First-principles data

compound, space group, case, method, result, measured
LiGe3SbTe5, R3m, -, r²SCAN+rVV10, ΔH_f -0.22 eV/atom, -
orthorhombic perovskite CaTiO3, -, without spin polarization, r²SCAN, mass density 4.05 g/cm³; cohesive energy per atom 6.51 eV/atom, CaTiO3 (Pnma): density = 4.02 g/cm³ (298 K)
scheelite-type YCrO4, -, -, r²SCAN, bulk modulus 155 GPa, "bulk modulus = 151 GPa (powder, XRD in diamond-anvil cell)"
δ′-Ti2N(100) surface, -, -, RPBE, DFT-RPBE CO adsorption energy -3.65 eV, -
BiScTe3, "R3m, rhombohedral", -, r²SCAN+D4, barrier height for layer gliding 2.45 meV/Å^2; interlayer sliding barrier (at the harder gap if there are two) 2.45 meV/Å^2, -
CaAg2Te2, "P-3m1, trigonal", -, HSEsol, calculated lowest direct bandgap 1.78 eV; mass density 6.38 g/cm³; energy relative to the most stable decomposition products -6 meV per atom, -
spinel Ag2MoO4(100) surface, -, -, r²SCAN, IP 6.30 eV, -
BiThTe, P4/nmm, (110) surface, r²SCAN, surface formation energy 0.58 J/m^2, -
Cr3GaC2, P63/mmc, -, r²SCAN, bulk modulus 150 GPa, -
ScNbN2, "Pnma, orthorhombic", -, r²SCAN, volume per atom 11.3 A^3/atom, -
Mg7MnSc16O32, P-43m, -, r²SCAN0, volume per atom 11.8 A^3/atom, -
La4Ti5Si4O22, C2/m, neutral O vacancy, r²SCAN+U, net magnetic moment of the vacancy supercell relative to the pristine supercell 0.00 Bohr magnetons, -